PBEsol predicts that In5AsSb4 in R3m has a V/N of 33.3 A^3/atom.
HSE06 predicts that RbCsTeF6 in P3 (under biaxial strain of +0.5% in the (0001) plane) has a calculated minimum direct energy gap of 6.266 eV.
HSE06+D3(BJ) predicts that SnTiNb2S8 in P-1 (uniaxial strain ε = +1.5% along [001]) has a V/N of 19.5 A^3/atom.
r²SCAN predicts that Y2Ir2In in Immm has a formation energy of -0.86 eV per atom.
HSE06 predicts that PdCoP in P4/nmm (remark: doubtful: it includes the strain energy of another functional's geometry) has a formation energy of -0.53 eV per atom.
HISS predicts that GaAuNi2 in P4/mmm has a minimum optical phonon frequency ω_min at the Γ point (imaginary modes negative) of 93.18 cm^-1.
r²SCAN predicts that CuIrMg4 in I422 (pressure: 10 GPa) has a ΔV/V of -10.24 %.
PBEsol gives ordered Si0.5Ge0.5 in R-3m (remark: without LO-TO splitting) a top zone-centre optical mode of 480 cm^-1. In the lab, Si0.5Ge0.5 (diamond-type random alloy, Fd-3m) shows a highest zone-centre phonon of 490 cm⁻¹ (film, 300 K, Raman scattering).
HSE06 predicts that ordered Zr0.25Ti0.75N in I4/mmm has a calculated VBM–CBM gap of 0.00 eV.
PBEsol gives Sn2Co in I4/mcm an electronic DOS in a window of about ±0.2 eV centered on the Fermi energy of 0.498 states/eV per atom, a direction-averaged Drude plasma frequency of 4.537 eV, a Drude plasma frequency for light polarized in the basal plane of 4.898 eV, a ħω_p,c of 3.711 eV, an orientation-averaged ρλ product of 13.89 10⁻¹⁶ Ω m² and a (ρλ)_ab of 12.09 10⁻¹⁶ Ω m².
PBEsol predicts that HgBeSi2P4 in I-4 has a B_0 of 91 GPa.
r2SCAN+rVV10 gives CaGe2Br6 in R-3m a V/N of 30.1 A^3/atom.
PBEsol predicts that SnSr2O2Se2 in C2/m has a static dielectric constant ε_0 of 18.0.
PBEsol gives AlKO2 in P63/mmc a V/N of 11.1 A^3/atom. As measured, AlKO2 (Pbca) has a volume of 14.35 Å³/atom (diffraction).
LDA gives Sn2GeSi5 in P-42m (remark: doubtful: the gap is so narrow that the bands may be crossed or inverted) a calculated minimum direct energy gap of 0.229 eV.
PBEsol gives LiSe in P-1 a V/N of 20.5 A^3/atom.